We ran r2SCAN+rVV10 on the (2-1-12) surface of Mg2ZnI6 (P-31m) and found that its surface energy γ is 0.19 J/m².
We ran r²SCAN on Sr2Mg(BO3)2 (C2/m) and found that its enthalpy of formation is -3.05 eV/atom.
We ran HSE06 with spin-orbit coupling on MgMoO3 (P-1) and found that its calculated energy band gap is 1.36 eV.
We ran PBE on the (10-17) face of KZrS2 (R-3m) and found that its work function φ is 2.14 eV.
When TiN/HfO2/SiO2 (t_HfO2 = 1.9 nm, t_SiO2 = 0.7 nm, 3 Zr at cap plane, 3 N at O plane, 4 Mo at contact plane) is calculated with PBEsol, the W_sep is 7.42 J/m².
When Th3Co3Sb4 (I-43d) is calculated with r2SCAN+rVV10, the cell volume per atom is 22.1 Å³/atom. When it is measured, the volume is 21.93 Å³/atom (diffraction).
When AcNiAl (P-62m) is calculated with r²SCAN, the cell volume per atom is 21.9 Å³/atom.
We ran r²SCAN on Ca2NBr (R-3m) and found that its crystal density is 3.54 g/cm³ and its signed distance to the hull of all other phases (positive above) is -125 meV per atom.